How well do first-principles methods describe UAsSe (P4/nmm)?

Bulk modulus: calculated: PET-OMat-S (machine-learned potential) 77.51 GPa; DFT-r2SCAN 82.7 GPa; MACE-MPA-0 (machine-learned potential) 82.28 GPa; DFT-PBEsol 97.97 GPa | expt.: 99 GPa
Volume: calculated: AM05 20.7 Å³/atom; DFT-PBE 22.27 Å³/atom; MACE-MPA-0 (machine-learned potential) 21.84 Å³/atom; DFT-r2SCAN 23.15 Å³/atom; optB86b-vdW 21.73 Å³/atom; mBEEF 22.47 Å³/atom; DFT-HSE06 23.05 Å³/atom; SevenNet-0 (machine-learned potential) 22.04 Å³/atom; r²SCAN+rVV10 22.79 Å³/atom; DFT-PBEsol 20.9 Å³/atom; PET-OMat-S (machine-learned potential) 22.04 Å³/atom; rVV10 23.46 Å³/atom; N12 21.12 Å³/atom | expt.: 22.11 Å³/atom (diffraction)
Band gap: calculated: DFT-r2SCAN 0.00 eV; BEEF-vdW 0.00 eV; DFT-PBE 0.00 eV; MN12-SX 0.00 eV; DFT-HSE06 0.00 eV; r²SCAN+rVV10 0.00 eV; N12 0.00 eV; AM05 0.00 eV; DFT-PBEsol 0.00 eV; DFT (LDA) 0.00 eV; optB86b-vdW 0.00 eV; r²SCAN+SOC 0.00 eV; rVV10 0.00 eV; WC 0.00 eV | expt.: 0 eV (PbFCl type, metallic, no gap)